DFT results

When zinc-blende SiGe (F-43m) (+2.25% uniaxial strain along [110], other dimensions held) is calculated with DFT-PBEsol, the lowest optical phonon at the zone centre (negative if imaginary) is 393.3 cm⁻¹. When Cu₂AuSbS₄ (I4̄2m) (-2% uniaxial strain along [001]) is calculated with PET-MAD-S 1.6 (machine-learned potential) (remark: without LO-TO splitting), the highest zone-center phonon is 324 cm⁻¹. We ran DFT-r2SCAN on Zn₂Ge₂P₂SbAs (P1) (+0.8% biaxial strain in the (001) plane) and found that its volume is 22.7 Å³ per atom. We ran DFT-r2SCAN on AlPd₃Ca₂ (R3̄m) and found that its density of states within about 0.2 eV of the Fermi level is 0.396 states/eV per atom. When In₄BAs₅ (R3m) is calculated with AM05, the density of states within about 0.2 eV of the Fermi level is 0.050 states/eV per atom. In experiments on PtO (P42/mmc), the formation enthalpy is -71.6 kJ/mol, or -0.371 eV/atom (298 K). When PtO (P4₂/mmc) is calculated with DFT (LDA), the formation energy is -0.50 eV per atom. When unstrained Ga2O3 (C2/m) is measured, the volume is 10.44 Å³/atom (273 K, diffraction). When beta-Ga2O3 (C2/m) (+3% biaxial strain in the (010) plane) is calculated with vdW-DF-cx, the volume is 11.3 Å³ per atom. When Cu₄In₃YO₈ (R3̄m) is calculated with DFT-PBEsol, the formation energy is -1.48 eV per atom.